DFT results

Compound	Symmetry	Method	Volume [Å³ per atom]	measured
Sc5Ag3	P63/mcm	r2SCAN meta-GGA	21.4	-
Ca2Pd5Si3	Ibam	r2SCAN meta-GGA	18.0	-
Sc2Mn2Fe15	R-3m	r2SCAN meta-GGA	13.4	-
Cu2O4Zn	I41/a	r2SCAN meta-GGA	9.7	-
Au2Si4Th3	C2/m	r2SCAN meta-GGA	21.6	-
AgBi2Ti6	P-62m	r2SCAN meta-GGA	19.3	-
Ba2Se5ZnZr	Cmc21	r2SCAN+rVV10	27.8	-
Zn6Ga12Sn	R-3m	r2SCAN meta-GGA	18.1	-
BaN2Pu	P63/mmc	r2SCAN meta-GGA	17.8	-
CuLi2O2	C2/m	r2SCAN+U	9.1	CuLi2O2 (Immm): volume = 9.80 Å³/atom (diffraction)
BTe3Y4	Cmmm	r2SCAN+rVV10	26.9	-
BaGe2	P-3m1	r2SCAN meta-GGA	27.9	BaGe2 (I41/amd): volume = 27.76 Å³/atom (diffraction)
Ag3Cl6I2Mo	C2/m	r2SCAN+U+rVV10	26.1	-
Cu2Mg3Sr	P6/mmm	r2SCAN meta-GGA	22.1	-
AsSeTi	Immm	r2SCAN meta-GGA	18.0	-
Hf4PSe5	C2/m	r2SCAN meta-GGA	22.5	-